With r²SCAN+D3(BJ), we obtain for gallium monosulfide (#166) (-1% strain applied along the [112̄0] axis) a calculated Eg^dir of 2.188 eV. In experiments on GaS (3-layer polytype, R-3m), the band gap is 2.55 eV (film, room-temperature photoluminescence).

With PET-OMAD-S (machine-learned potential), we obtain for Ti₃CoIr₂Al₆ (#65) a minimum optical phonon frequency ω_min at the Γ point (imaginary modes negative) of 100.5 cm-1.

Calculations on Be₂Ta (#191) with HISS yield an atomic volume of 11.2 Å³/atom.

Calculations on SrCoGa (#129) with PBEsol+DMFT yield a max. long-lived d moment (PM state) of 0.188 Bohr magnetons, a maximum instantaneous local moment of a d shell of 1.396 Bohr magnetons and a quasiparticle mass renormalization of 1.271.

Calculations on BaVNiSb₂ (#119) with PBEsol+SOC yield an electronic density of states near the Fermi level (within about 0.2 eV) of 0.605 states/eV per atom, a max. atomic spin moment ms of 1.461 Bohr magnetons and a maximum absolute site-resolved orbital moment m_orb of 0.025 Bohr magnetons.

Calculations on Mo3Ru (Pm-3n) with HSE06 yield a calculated bandgap energy of 0.00 eV. In the lab, Mo3Ru (Pm-3n) shows a band gap of 0 eV (A15, a metal, no gap).

With r2SCAN, we obtain for NH₄At (#44) (under biaxial strain of +2% in the (001) plane) a calculated bandgap energy of 3.36 eV.

With HSE12+SOC, we obtain for scrutinyite (plumbic oxide) (+1% strain applied along the [100] axis) a calculated Eg^dir of 0.830 eV, a strain energy of 0.446 meV/atom and a uniaxial stress (+ tensile, − compressive) of 1.070 GPa.